Computed values

Compound	Space group	Case	experiment	Theory	Remark	Result
Ba2CaPbO	P4/mmm	-	-	WC	doubtful: it includes the strain energy of another functional's geometry	energy of mixing from Ba3PbO and Ca3PbO in the Pm-3m structure 64.19 meV/atom
LiAg	-	(110) slab, about 13 Å thick	-	PBEsol	doubtful	density of states within about 0.2 eV of the Fermi level 0.319 states/eV per atom
GaAlO<sub>3</sub>	R32	F replacing O (site 1 of 2), 16.7% F	-	PBEsol	-	lattice constant a 5.047 Å; lattice constant c 13.51 Å; mean distance from the doped site to its 4 nearest neighbours 2.166 Å; change in volume per atom 8.368 %
Ca3SnTe4	Pm-3m	-	-	LDA	-	formation energy -1.4 eV/atom
PdNi<sub>4</sub>	R-3m	(10-11) slab, 6.7 Å film	-	PBE	-	work function 4.8 eV
ordered Sn<sub>0.25</sub>Ge<sub>0.25</sub>Si<sub>0.5</sub>O<sub>2</sub>	P1	-	-	PBE	-	volume 15 Å³/atom
MoAg	P2<sub>1</sub>/m	(010) slab, 8.2 Å film	-	r2SCAN+SOC	doubtful: it includes the strain energy of another functional's geometry	surface energy 1.9 J/m2
WC-type TaC	-	O replacing C, 1 in 18	-	PBE	-	substitution energy -4.1 eV
BiSb<sub>3</sub>Te<sub>6</sub>	Pm	nanosheet, 1 layer	-	PET-MAD-S 1.6+D3(BJ) (machine-learned potential)	-	cleavage energy 0.4 J/m2
GeSiCSn	P3m1	-	-	PBE+rVV10L	-	density of states within about 0.2 eV of the Fermi level 0.070 states/eV per atom
rutile (TiO<sub>2</sub>)	-	(100) slab, 11.5 Å film	TiO2 (rutile, P42/mnm): electron affinity = 4 eV (single crystal, derived from Au barrier height, assuming effective mass 9 m0, Au Schottky barrier)	PBEsol	-	electron affinity 5.5 eV
BiSbSeTe2	-	neutral Te vacancy (next to 1 Bi and 2 Sb) in a sheet, 20-atom cell, from the pure elements	-	PBE	-	formation energy 1.5 eV
PdAu<sub>7</sub>	Fm-3m	-	-	SevenNet-l3i5 (machine-learned potential)	-	energy of mixing from Au and Pd in the Fm-3m structure -41.06 meV/atom; Poisson's ratio (Hill average) 0.438; longitudinal speed of sound in a polycrystal 3.191 km/s; transverse speed of sound in a polycrystal 1.060 km/s; elastic Debye temperature 137.7 K
stannite CuZn<sub>2</sub>GaS<sub>4</sub>	-	-	volume = 19.03 Å³/atom (299 K, diffraction)	PBE	-	volume 20 Å³/atom
Ta<sub>2</sub>O<sub>5</sub>	Cmmm	(010) slab, 19.5 Å film	Ta2O5 (phase not stated): electron affinity = 3.3 eV	PBEsol	-	electron affinity 4.7 eV
CuGaO2	R3m	sheet, 2 layers	-	rev-vdW-DF2	-	mean distance to the nearest neighbour 1.901 Å; height between the outermost atoms 20.16 Å; mean spacing of the layers 11.36 Å
HfNi	-	(001) slab, about 8 Å thick, with Zr for the outermost Hf	-	optB88-vdW	-	density of states within about 0.2 eV of the Fermi level 0.823 states/eV per atom
Al2AsSb	R3m	(11-20) surface, 10.6 Å film	-	LAK	-	electron affinity 4.2 eV
M'-YTaO<sub>4</sub>	-	neutral Y vacancy, 24-atom cell	YTaO4 (P2/c): optical gap = 5.1 eV (at an unstated temperature, from absorption and luminescence, on a powder)	PBE	-	theoretical widest gap near the Fermi level 3.217 eV; theoretical gap between filled and empty levels 0.111 eV
TaMoSe<sub>4</sub>	P-6m2	P replacing Se (next to 3 Mo), 1 in 16	-	rev-vdW-DF2	doubtful	density of states within about 0.4 eV of the Fermi level 0.474 states/eV per atom
Co<sub>2</sub>PtAl	Pmmm	-	-	PBEsol	-	lowest optical phonon at the zone centre (negative if imaginary) 142.8 cm⁻¹
Ga2SeS	P-6m2	Sb substituting for Se, 1 in 8	-	PBE0	-	theoretical gap between filled and empty levels 0.000 eV
BaMgSi	P4/nmm	(100) surface, 9.2 Å film	-	r²SCAN	-	mean distance to the nearest neighbour 2.912 Å; distance between the film's outermost nuclei 7.124 Å; shortest distance between two atoms 2.677 Å
ordered In<sub>0.8</sub>Ga<sub>0.2</sub>As<sub>0.6</sub>Sb<sub>0.4</sub>	Cm	-	-	rev-vdW-DF2	-	energy of mixing from In5As3Sb2 and Ga5As3Sb2 in the Cm structure 11.58 meV/atom
RbAu<sub>4</sub>In<sub>6</sub>	P-6m2	Cu replacing Au (9-fold site), 25% Cu	-	WC	-	density of states within about 0.4 eV of the Fermi level 0.342 states/eV per atom
MoSiC<sub>2</sub>	P3m1	(11-20) slab, 4.7 Å film	-	r²SCAN	-	surface energy 2.0 J/m2
ordered Cd<sub>0.2</sub>Mg<sub>0.8</sub>Se<sub>0.2</sub>Te<sub>0.8</sub>	R-3m	As replacing Te (next to 3 Cd and 3 Mg), 1 in 12	-	PBEsol	-	density of states within about 0.4 eV of the Fermi level 0.227 states/eV per atom
Li<sub>4</sub>C<sub>2</sub>PN<sub>3</sub>	Amm2	-	-	vdW-DF-cx	-	formation energy -0.5 eV/atom
NbRu2Al	P4/mmm	Ga substituting for Al, 12.5% Ga	-	LDA	-	lattice constant a 3.065 Å; lattice constant c 6.001 Å; mean distance from the doped site to its 8 nearest neighbours 2.618 Å; change in volume per atom 0.100 %
L10 MnGa	P4/mmm	(110) surface, 7.7 Å film	-	PBEsol	-	magnetic moment 1.5 μB/atom
MgO	-	(001) slab, about 8 Å thick, with Zn for the outermost Mg	-	HSE06@PBE	-	theoretical smallest direct gap 4.228 eV
Sn2Ge3Si3	P3m1	In substituting for Ge (site 3 of 3), 1 in 12	-	PET-OMat-S (machine-learned potential)	-	substitution energy 0.8 eV